Calculated properties

formula; symmetry; functional; V/N [Å³/atom]; experimental value
Zr3Cd; P4/mmm, no. 123; r2SCAN; 22.6; -
CrThGeO7; R3m; r2SCAN; 22.9; -
RbCaI3; R-3c, no. 167; r2SCAN+rVV10; 43.6; -
cupric sulfide; R-3m, no. 166; PBEsol; 16.8; CuS (P63/mmc): volume 17.01 Å³/atom (diffraction)